Simulation summary

With rVV10, we obtain for B20 iron germanide a spin moment of Fe of 1.15 μB. In experiments on FeGe (P213), the ordered moment is 1 μB (cubic B20, for Fe, quoted from earlier work).
Calculations on orthorhombic CsCu2I3 (Cmcm, #63) with r2SCANh yield a computed least direct gap of 3.11 eV.